DFT results

At the DFT-r2SCAN level, TaV2MoS6 (#146) (at 5 GPa) shows an atomic volume of 16.0 Å³/atom.

At the DFT-HSE06 level, RbLiZrF6 (#149) shows a lowest optical-branch frequency at the BZ center (negative for an imaginary mode) of 59.82 cm-1.

According to EAM (force field), TaPt5 (#12) (-3% biaxial strain in the (001) plane) has an energy difference ΔE with respect to the unstrained lattice of 11.39 meV/atom and a mean in-plane stress σ∥ (positive = tensile) of -4.066 GPa.

According to r2SCAN+D3(BJ), AgBSe2 (#9) has an electron effective mass of 0.64 m_0.

According to DFT-PBEsol, PdNi2 (#69) has a density of states within about 0.4 eV of the Fermi energy of 1.481 states/eV per atom, a spin polarisation near the Fermi level of -60.02 %, a highest Γ-point phonon frequency of the simulation cell of 285.0 cm-1 and a maximum local spin moment of 0.720 μB.

According to r2SCAN+D4, Ca4BiSeSI (#119) has an electron effective mass of 0.33 m_0.

According to DFT-PBEsol, Ni3In (#221) has a calculated energy band gap of 0.00 eV. In the lab, Ni3In (P63/mmc) shows a band gap of 0 eV (a metal, no gap).

At the HSE06+D3 level, aluminum monosulfide (AlS) (#194) (at 1.5 GPa) shows a calculated energy band gap of 2.26 eV.

At the DFT-r2SCAN level, SrCoIn2 (#63) shows a ρ of 6.656 g/cm3, an average distance from each atom to its closest neighbor of 2.775 angstrom, an a-axis length of 4.343 angstrom, a lattice parameter b of 11.31 angstrom, a length of lattice vector c of 7.641 angstrom and an average nearest-neighbor distance around Co (CN = 9) of 2.887 angstrom.

According to LDA+SOC, Ag2MgSnS3Se (#8) (remark: doubtful: it includes the strain energy of another functional's geometry) has an E_f of -0.54 eV atom⁻¹.

At the OFR2 level, LaCuO3 (#167) (-1.2% uniaxial strain along [11-20]) shows a density of states within about 0.2 eV of the Fermi energy of 0.269 states/eV per atom.

According to DFT-r2SCAN, gallium niobate (GaNbO4) (#30) (remark: doubtful) has an electron effective mass of 2.56 m_0.

According to DFT-r2SCAN, Ga5AlP5As (#156) has an atomic volume of 20.7 Å³/atom.

At the DFT-r2SCAN level, TiCuZn (#99) shows an E_f of -0.10 eV atom⁻¹.

According to DFT (LDA), TiPt5 (#65) (remark: doubtful: it includes the strain energy of another functional's geometry) has an E_f of -0.62 eV atom⁻¹.

According to MVS, YInSe2 (#38) has a harmonic mean of the directional hole effective masses of 0.091 m_0.

According to DFT-PBEsol, LiYSeTe (#156) has an E_f of -1.48 eV atom⁻¹.

According to PET-OMAD-S (machine-learned potential), ordered CdS0.2Se0.8 (#160) has a compression modulus of 53 GPa.

At the DFT-HSE06 level, GeSiC (#44) (-3% uniaxial strain along [100]) shows a density of states within about 0.2 eV of the Fermi energy of 0.077 states/eV per atom, an energy difference ΔE with respect to the unstrained lattice of 11.50 meV/atom and a longitudinal stress in uniaxial tension (+) or compression (−) of -7.774 GPa.

At the HISS level, 1T-Gd2CCl2 (#164) shows a net spin moment of 2.80 Bohr magnetons per atom.

According to DFT-PBEsol, Mg4AlSn (#123) (remark: without LO-TO splitting) has a highest phonon wavenumber at q = 0 (without LO–TO splitting) of 272 cm-1.

At the DFT-PBEsol level, AuSn2 (R-3m) (+0.75% shear strain between [11-20] and [0001]) (remark: without LO-TO splitting) shows a highest phonon wavenumber at q = 0 (without LO–TO splitting) of 110 cm-1.

At the HSEsol level, KRhSe2 (#164) shows a calculated lowest direct band-gap energy E_dir of 2.044 eV.

According to PET-OMAD-S (machine-learned potential), VMo (#221) has a polycrystalline P-wave velocity of 5.698 km s⁻¹, a transverse acoustic velocity vT in polycrystalline form of 2.417 km s⁻¹ and a θD from the mean sound velocity of 337.6 K.